Mn2Ga2AlIn in Amm2 | r²SCAN | density of states within about 0.4 eV of the Fermi level 0.496 states/eV per atom | spin polarisation near the Fermi level -22.63 % | largest spin moment on one atom 2.744 μB
Hf3ZrBi2As2 in P3m1 | HSE | formation energy -0.82 eV/atom
RhCu4Al5 in C2/m, +1.5% biaxial strain in the (010) plane | GGA-PBEsol | density of states within about 0.2 eV of the Fermi level 0.284 states/eV per atom | energy relative to the unstrained cell 5.029 meV/atom | mean in-plane stress, positive in tension 3.846 GPa
CuCrO2 in P6_3/mmc, +1.5% biaxial strain in the (0001) plane | M11 | net magnetic moment 0.75 μB/atom
tetragonal Cr2B, -2% biaxial strain in the (001) plane | r²SCAN | calculated band gap 0.00 eV; vs lab value: unstrained Cr2B (tetragonal, I4/mcm): band gap 0 eV (metallic, no gap)
Y3RuSn3Ge2 in P-62m | optB88-vdW | formation energy -0.52 eV/atom
TaTi4W5 in P4/mmm | GGA-PBEsol | lowest optical phonon at the zone centre (negative if imaginary) 35.70 cm⁻¹
Lu3AlO6 in Cmc2_1, +1.2% biaxial strain in the (100) plane | GGA-PBEsol (remark: doubtful) | hole mass (harmonic mean over directions) 1.957 m_e
Ta2Ir in I4/mmm, -2% uniaxial strain along [001] | HSE | calculated band gap 0.00 eV
WSn3S2Se6 in P3m1 | N12 (remark: doubtful: it includes the strain energy of another functional's geometry) | formation energy -0.25 eV/atom
SrZnSn in P-6m2, on the lattice of SrAgSn | GGA-PBEsol (remark: doubtful) | mean Fermi velocity 6.340 10⁵ m/s
Pt2ZnAl2 in P-3m1, at 8 GPa | HSEsol | bulk modulus 204 GPa
IrO2 in P4_2/mnm | MACE-MPA-0 (machine-learned potential) | formation energy -0.94 eV/atom; vs lab value: formation enthalpy -243 kJ/mol (298 K, Barin thermochemical tables)
CrAsSiO in Pmmn, spins parallel | LDA (remark: doubtful) | density of states within about 0.4 eV of the Fermi level 0.406 states/eV per atom
Hf6PtAl2 in P-62m | r²SCAN | lattice constant a 7.902 Å | lattice constant c 3.335 Å | density 12.15 g/cm³ | mean distance to the nearest neighbour 2.825 Å; vs lab value: a = 7.905, c = 3.344 Å (polycrystal, X-ray powder diffraction)
C10H6S2 in P-1, at 1.5 GPa | rVV10 | mean electron effective mass 1.30 m_e
rock-salt ZnTe in Fm-3m | SCAN | volume 22.9 Å³/atom; vs lab value: ZnTe (F-43m): volume 28.22 Å³/atom (diffraction)
Zn7Al in Fm-3m | PET-OMAD-S (machine-learned potential) | volume 14.4 Å³/atom
CuGe2As3 in Cc, at 1 GPa | SOGGA | volume 21.3 Å³/atom
Ga4AlP2As3 in Imm2, +2.4% biaxial strain in the (010) plane | r²SCAN (remark: doubtful) | mean electron effective mass 0.09 m_e
Fe3Pt5CoNi in Pm | GGA-PBEsol | formation energy -0.17 eV/atom
BaCo2Ge in P6_3/mmc, at 6 GPa | GGA-PBEsol | lattice constant a 4.042 Å | lattice constant c 10.55 Å | density 7.291 g/cm³ | mean distance to the nearest neighbour 2.476 Å | shortest distance from Co to its first shell of neighbours 2.345 Å | longest distance from Co to its first shell of neighbours 2.379 Å
AgYF4 in P4/mmm, on the lattice of AgSbF4 | HSE | calculated band gap 4.75 eV
CoAuCuIn3 in P-3m1 | GGA-PBEsol | formation energy 0.00 eV/atom